With DFT-PBE, we obtain for the (11-20) surface of calcium hydride chloride (CaHCl) (P63/mmc, no. 194) (3.8 Å film) a theoretical band gap of 3.1 eV.
Calculations on AlGa2PAs2 (Imm2) with DFT (r2SCAN) yield a theoretical band gap of 1.6 eV.
Calculations on Cd3HgTe3S (Cm) with DFT-PBEsol (remark: doubtful: the gap is so narrow that the bands may be crossed or inverted) yield a theoretical band gap of 0.0 eV.
Experimentally, bulk RbCl (NaCl type, Fm-3m) has a band gap of 8.2 eV. With HSE06@PBE, we obtain for the (110) surface of RbCl (Pm-3m) (11.0 Å film) a theoretical band gap of 5.5 eV.
As measured, In0.5Ga1.5O3 (alloy) has a band gap of 4.55 eV (PLD film). With SCAN, we obtain for ordered In0.5Ga1.5O3 (R3, no. 146) a theoretical band gap of 2.7 eV.
With DFT (LDA), we obtain for CdMg5Se7Zn (Imm2, no. 44) a theoretical band gap of 0.2 eV.
Calculations on AlGaMg3O6 (Cm, no. 8) with RPBE yield a theoretical band gap of 3.2 eV.
Calculations on Na2O6IBr (P21) with HSE03 yield a theoretical band gap of 5.0 eV.
In experiments on bulk ZnS (sphalerite, F-43m), the band gap is 3.6 eV. Calculations on a (110)-oriented zinc-blende ZnS surface (F-43m, no. 216) (5.7 Å film) with PBE0@PBE yield a theoretical band gap of 4.2 eV.
As measured, SiC (F-43m) has a band gap of 2.4 eV (cubic 3C zincblende). Calculations on 3C-SiC (F-43m) with DFT-PBE yield a theoretical band gap of 1.4 eV.
Measurements on bulk InN (P63mc) find a band gap of 0.7 eV (approximate). Calculations on a (11-20)-oriented wurtzite indium mononitride surface (3.5 Å film) with PBE+D4 yield a theoretical band gap of 1.1 eV.
Calculations on CoGeNi2Si2Ti3 (Pm, no. 6) with DFT (r2SCAN) yield a theoretical band gap of 0.0 eV.